- NiTe2 [Pa-3], Co substituting for Ni, 1 in 8: MACE-MPA-0 (machine-learned potential) substitution energy E_sub 0.0 eV
- monoclinic MoSSe [Cm]: PBE+D3(BJ) V/N 18 A^3/atom
- trigonal TiHfSe4 [P-3m1], S_Se defect (next to 3 Ti), substituted fraction x = 1/16: LDA (remark: doubtful: the average over energy may be far from the value at the Fermi level itself, and can even change the other way) D(E) averaged from about 0.4 eV below to about 0.4 eV above EF 0.241 states/eV per atom
- cubic NaAsF6 (001) surface [Fm-3m], film 4.0 angstroms in thickness: LDA EA 4.5 eV
- Ge3Sb6SeS2Te9, sheet: PBEsol (remark: doubtful: the cell and its end members may not have kept one structure) alloy formation energy referenced to the corresponding GeSb2SeTe3 and GeSb2STe3 sheets 1.937 meV atom⁻¹
- hexagonal MoNbSe4 [P-6m2]: r2SCAN+rVV10 D(E) averaged from about 0.4 eV below to about 0.4 eV above EF 0.379 states/eV per atom
- WMo3S8 [P-6m2], neutral W interstitial, 48-atom cell: r²SCAN (remark: doubtful: the moment doesn't fit the electron count, so bands are partly filled on this k-mesh) net magnetic moment of the simulation cell (spin only) 1.5 Bohr magnetons, largest local magnetic moment (spin contribution) 1.173 Bohr magnetons
- monoclinic PtFeSi2 (001) surface [P2_1], film 4.7 angstroms in thickness: PBE (remark: doubtful: the gap is so narrow that the bands may be crossed or inverted) calculated minimum direct band gap 0.295 eV
- Co2NiSi6 [P-3m1], (10-10) surface, 13.2 Å film: PBE average nearest-neighbour interatomic distance 2.293 angstrom, height difference between the highest and lowest nuclei in the film 11.96 angstrom, shortest interatomic distance 2.264 angstrom
- tetragonal Zn3Al5Au4 [P-42m], neutral V_Al defect (site 1 of 4), 24-atom simulation cell: r²SCAN D(E) averaged from about 0.4 eV below to about 0.4 eV above EF 0.319 states/eV per atom
- spinel Al2CdO4, Ga_Cd defect, substituted fraction x = 1/8: PBEsol (remark: doubtful: it includes the strain energy of another functional's geometry) substitution energy E_sub -0.4 eV
- EuGe2-type BaSi2 (11-20) surface, film 10.2 angstroms in thickness: PBE work function 3.0 eV
- rhombohedral GaAl3O6 [R-3], neutral V_Al defect (site 1 of 2), vs. pure elements, 40 atoms/cell: r2SCAN+rVV10 (remark: doubtful: it includes the strain energy of another functional's geometry) defect formation enthalpy ΔHf 13.4 eV
- rhombohedral GaInO3 [R32]: r²SCAN V/N 11 A^3/atom; vs observed: GaInO3 (P63/mmc): volume = 11.42 Å³/atom (diffraction)
- monoclinic VTiP2S6 [C2], 2D sheet, number of layers: 1: PBE+D3(BJ) (remark: doubtful) work function 4.2 eV
- α-GeTe: PBE V/N 28 A^3/atom; vs observed: GeTe (Fm-3m): volume = 26.81 Å³/atom (diffraction)
- trigonal Mg3STe2 (11-20) surface [P3m1], film 8.7 angstroms in thickness: HSE06@PBE calculated minimum direct band gap 3.236 eV
- hexagonal Sn5Ba (11-20) surface [P6/mmm], film 5.3 angstroms in thickness: PBEsol surface formation energy 0.4 J/m2
- HfO2, slab cut parallel to the (100) plane, t ≈ 12 Å, outermost O atoms replaced with S: r²SCAN IP 6.8 eV
- zinc-blende GaSb [F-43m], neutral Li interstitial, 32-atom cell: PBEsol largest displacement of a host atom 0.088 angstrom
- hexagonal W2SSe3 [P-6m2], Te_Se defect (site 3 of 3), substituted fraction x = 1/18: r2SCAN+D3(BJ) substitution energy E_sub 1.0 eV
- rhombohedral ZnSiCS (11-20) surface [R3m], film 6.6 angstroms in thickness: PET-OMat-S (machine-learned potential) surface formation energy 0.8 J/m2
- VSr2O4, slab cut parallel to the (001) plane, around 13 Å in thickness: HSE06 (remark: doubtful: this k-mesh is coarse for a metal) work function 2.2 eV
- HfZrN2 [P4/mmm], (110) surface, 9.0 Å film: rVV10 D(E) averaged from about 0.2 eV below to about 0.2 eV above EF 0.440 states/eV per atom